In the lab, InS (β, orthorhombic) shows a smallest direct gap of 2.58 eV. r2SCAN+rVV10 predicts that InS (space group P-6m2) has a computed smallest direct gap of 1.207 eV. r²SCAN predicts that Ta₄AlC₃ MAX phase has a density of states within about 0.4 eV of the Fermi level of 0.294 states/eV per atom. r²SCAN predicts that Ru₂GeSi (space group P2₁) has a formation energy of -0.4 eV/atom. GGA-PBE gives ScSi₃ (space group Pm-3m) (same cell size and shape as ScGa₃) a mean distance to the nearest neighbour of 2.918 Å and a mean distance from the Si site to its 12 nearest neighbours of 2.918 Å. WC predicts that Pb₃CdTe₄ (space group R-3m) has a hole mass (harmonic mean over directions) of 0.236 m_e. LDA gives VMoSe₄ (space group P-6m2) (same cell size and shape as TaMoSe₄) a computed band gap of 0.0 eV. MACE-MPA-0 (machine-learned potential) gives Hg₂ZnTe₃ (space group P3m1) a bulk modulus of 37 GPa. GGA-PBE gives Au₂PbHfO₄ (space group P-3m1) (remark: doubtful: it includes the strain energy of another functional's geometry) a formation energy of -1.2 eV/atom. GGA-PBEsol gives LaYGa₂O₆ (space group P4/mmm) an electron effective mass of 0.52 m_e. GGA-PBEsol predicts that Nb2CSn MAX phase (space group P63/mmc) has a density of states within about 0.2 eV of the Fermi level of 0.438 states/eV per atom. Experimentally, GeSe (Pnma) has a volume of 22.57 Å³/atom (diffraction). LDA predicts that GeSe (space group F-43m) has a volume of 29 Å³/atom. LDA gives PtPdSi (space group I-4m2) a computed band gap of 0.0 eV. HSE06@PBE predicts that MgZnBr4 (space group Cmmm) has a computed smallest direct gap of 3.329 eV. In the lab, unstrained MnCo2Si (L21, Fm-3m) shows an ordered moment of 3.6 μB (for Mn). GGA-PBEsol predicts that Heusler MnCo₂Si (space group Fm-3m) (same cell size and shape as MnCo₂Ge) has a density of states within about 0.2 eV of the Fermi level of 0.322 states/eV per atom, a mean Fermi velocity of 4.898 10⁵ m/s, a spin polarisation near the Fermi level of 99.41 % and a largest spin moment on one atom of 2.899 μB. PET-OMat-S (machine-learned potential) predicts that calcite-type ScBO₃ (+3.6% shear deformation between [0001] and [1-100]) has an energy relative to the unstrained cell of 2.791 meV/atom and a shear stress of 2.476 GPa. MACE-MPA-0 (machine-learned potential) gives Pb2TiRuO6 (space group Pmm2) (-0.8% biaxial strain in the (001) plane) an energy relative to the unstrained cell of 0.987 meV/atom and a mean in-plane stress, positive in tension of -1.576 GPa.